r2SCAN meta-GGA gives an O_H center in Cs2LiMnH6 (space group P-3m1) (16.7% O substitution) an a-axis length of 6.305 angstrom, a unit-cell edge length c of 4.960 angstrom, a mean dopant–nearest-neighbour distance of 1.794 angstrom and a relative change in volume per atom of 2.096 %.
revTPSS gives a neutral Vac_Ti center (site 4 of 5) in Ti5V3C4 (space group Cm) (36-atom cell, chemical potentials of the pure elements) (remark: doubtful: it includes the strain energy of another functional's geometry) a formation enthalpy of 4.97 eV.
GGA-PBEsol gives Sc3Ti3FeSb2 (space group P-62m) a ρ_calc of 5.548 g/cm3, an average nearest-neighbor distance of 2.696 angstrom, an a-axis length of 7.264 angstrom, a unit-cell edge length c of 3.785 angstrom and an average distance between Sb and its 9 nearest neighbours of 2.929 angstrom.
HSE06 hybrid DFT gives a (11-20)-oriented surface of Cs5CuSb2 (space group R-3m) (d_slab = 6.3 Å) a theoretical direct band gap of 0.609 eV.
r2SCAN meta-GGA predicts that the (11-20) surface of Pt3Pd2Zn4 (space group P-3m1) (8.5 Å film) has a surface energy of 1.46 J/m².
r2SCAN+D3(BJ) predicts that Ag2CdP2S6 (space group C2/c) has an atomic volume of 21.3 Å^3/atom.
HSE06 hybrid DFT gives Ba2Au3Zn4Al (space group P-4m2) an electronic DOS in a window of about ±0.4 eV centered on the Fermi energy of 0.426 states/eV per atom.
HSE06 hybrid DFT gives Cd8SSe2Te5 (space group Pmm2) a theoretical width of the largest electronic gap close to EF of 1.192 eV and a theoretical E_LUMO − E_HOMO of 1.192 eV.
GGA-PBEsol gives the (101) surface of Au2Sn (space group I4/mmm) (17.0 Å film) a work function φ of 4.25 eV.
GGA-PBEsol gives NbW2Rh3Al6 (space group Cmmm) a formation energy per atom of -0.53 eV per atom.
r2SCAN meta-GGA predicts that SnGe2SiSe7S (space group P1) has an effective mass of electrons of 0.90 m₀.
TASK predicts that an isolated sheet of SnAt2 (space group P6_3mc) (thickness of 3 layers) has an electron affinity of 3.09 eV.
DFT-LDA gives a Ge_Sn center (next to 2 Bi, 6 Sc and 4 Sn) in Sc2Sn3Bi (space group I4_1/amd) (1 out of 12) an electronic DOS in a window of about ±0.4 eV centered on the Fermi energy of 0.472 states/eV per atom.
GGA-PBEsol gives a (110)-oriented surface of Zn3S2Se (space group Cmc2_1) (d_slab = 3.8 Å) a valence band maximum below the vacuum level of 6.19 eV.
HSE06 hybrid DFT gives cadmium metagermanate ilmenite (space group R-3) a formation energy per atom of -1.52 eV per atom.
r2SCAN+rVV10 predicts that strontium peroxide (SrO2) (space group Immm) has a theoretical VBM–CBM gap of 2.68 eV.
DD-RSH-CAM predicts that an In_Al center in CNAS (Ca3Al3Si2NbO14) (1 out of 6) has a theoretical width of the largest electronic gap close to EF of 7.585 eV and a theoretical E_LUMO − E_HOMO of 7.585 eV.
r2SCAN+rVV10 gives Mg2ZnO3 (space group Cmmm) an atomic volume of 9.4 Å^3/atom.
HSE06 hybrid DFT gives a P_S center (next to 3 Cd and 1 Zn) in Cd2HgZnS4 (space group Pm) (25% P substitution) a theoretical width of the largest electronic gap close to EF of 0.507 eV and a theoretical E_LUMO − E_HOMO of 0.000 eV.
WC gives an Ag_Ir center in IrAl6Si2 (space group P31m) (1 out of 6) (remark: doubtful: it includes the strain energy of another functional's geometry) an energy of substitution of 2.83 eV.
r2SCAN meta-GGA predicts that a (010)-oriented surface of SrLa5Au6 (space group Cmmm) (d_slab = 7.9 Å) has an average nearest-neighbor distance of 3.155 angstrom, a film thickness (nucleus to nucleus) of 5.449 angstrom and a minimum atomic pair distance r_min of 3.096 angstrom.
MACE-MPA-0 (machine-learned potential) predicts that NbCoCuIn (space group F-43m) has a min. optical phonon freq. at Γ (imag. as negative) of 114.0 cm-1.
DFT-LDA gives an isolated sheet of NaTaOCl4 (space group C2/m) (1-layer) a valence band maximum below the vacuum level of 8.08 eV.
AM05 gives MoAl5 (space group P6322) an electronic DOS in a window of about ±0.4 eV centered on the Fermi energy of 0.193 states/eV per atom.
EAM (force field) predicts that a (010)-oriented surface of W2Mo2Co (space group Cm) (d_slab = 9.4 Å) has a surface energy of 2.66 J/m².
DFT-LDA gives a Bi_S center (next to 2 Mo and 1 Nb) in NbMo3S3Se5 (space group Cm) (1 out of 6) (remark: doubtful: it includes the strain energy of another functional's geometry) an energy of substitution of 2.57 eV.
optB86b-vdW predicts that a Ti_Co center in ε-cobalt monosilicide (1 out of 16) (remark: doubtful: it includes the strain energy of another functional's geometry) has an energy of substitution of 1.68 eV.
r2SCAN meta-GGA gives BaCaCo2O5 (space group P4/mmm) an electronic DOS in a window of about ±0.4 eV centered on the Fermi energy of 0.540 states/eV per atom, a spin polarization ratio near the Fermi energy of -64.28 % and a maximum local spin moment of 2.662 Bohr magnetons.
r2SCAN meta-GGA predicts that Pb substituting for Ir in LaIr2B2N (space group I4/mmm) (1 in 10) has an electronic DOS in a window of about ±0.4 eV centered on the Fermi energy of 0.293 states/eV per atom.
HISS predicts that Si8C7Ge (space group Pmm2) has an electronic DOS in a window of about ±0.4 eV centered on the Fermi energy of 0.049 states/eV per atom.
Experimentally, Ni3Al (Pm-3m) has a C44 of 124 GPa (single crystal), an ordered moment of 0.075 μB (cubic Cu3Au type (L1_2), for Ni, magnetisation), a Poisson's ratio of 0.308 (γ', polycrystalline average) and a Debye temperature of 391 K (calorimetric, specific heat). GGA-PBEsol predicts that γ′-Ni3Al (space group Pm-3m) has a C44 of 146.4 GPa, a maximum local spin moment of 0.252 Bohr magnetons, an isotropic Poisson ratio (VRH) of 0.297, a speed of sound (longitudinal, polycrystalline) of 6.549 km/s, a polycrystalline transverse sound velocity of 3.522 km/s and a θD from elastic constants of 528.0 K.
r2SCANh predicts that MgSnGeO3 (space group Cm) has a strong-absorption edge at α = 10 × 10⁴ cm⁻¹ of 3.218 eV, a R(589 nm) of 15.86 %, an index of refraction at 589 nm of 2.323, an Im(ñ) at 589 nm of 0.000, an index of refraction at 193 nm of 1.786 and an Im(ñ) at 193 nm of 1.206.